Experiment gives unstrained FeSi (phase not stated) a saturation moment per atom of 0.1 μB (5 K, disordered alloy, per Fe atom, magnetisation measurements). At the DFT (PBEsol) level, FeSi (iron monosilicide) in P213 (lattice fixed to that of RuSi) shows a net magnetic moment μ of 0.51 μB per atom.
At the HSE06@PBE level, Be2LuN2Cl in P-6m2 shows a theoretical minimum direct band gap of 2.909 eV.
Measurements on unstrained SrMnO3 (P63/mmc) find a volume of 11.64 Å³/atom (diffraction). According to DFT (PBE), 4H-strontium manganite in P63/mmc (-3% isotropic strain within the (0001) plane) (remark: not the ground state) has a mean atomic volume of 11.5 Å³ per atom.
According to DFT (PBE), HgSnSeTe in P4/mmm (on the lattice of PbSnSeTe) has a nearest-neighbor distance averaged over all atoms of 3.157 Å and an average nearest-neighbor distance at the 6-coordinate Hg site of 3.160 Å.
At the PET-OMat-S (machine-learned potential) level, VAu7 in Fm-3m shows a G_VRH of 16.26 GPa, a VRH Young's modulus of 46.85 GPa, a c11 of 144.4 GPa, a c12 of 125.0 GPa, a c44 of 22.94 GPa and a ν (Hill average) of 0.441.
According to PET-OMat-S (machine-learned potential), Ge6O in P-31m (P = 5 GPa) has a mean atomic volume of 16.7 Å³ per atom.
At the PET-OMat-S (machine-learned potential) level, V2CN in P4/mmm (-0.8% isotropic strain within the (110) plane) shows a wavenumber of the lowest-lying optical phonon at the Brillouin zone centre (negative if imaginary) of 107.9 1/cm.
Experimentally, NbP (I41md) has a C44 of 109 GPa (tetragonal non-centrosymmetric, single crystal, 77 K, ultrasound pulse-echo). At the DFT (PBE) level, NbP (niobium phosphide) in I41md shows a c44 of 101.5 GPa, a ν (Hill average) of 0.262, an aggregate compressional wave velocity V_P of 7.183 km/s, a S-wave velocity of the polycrystalline material of 4.080 km/s and a Debye temperature Θ_D from the average sound velocity of 535.2 K.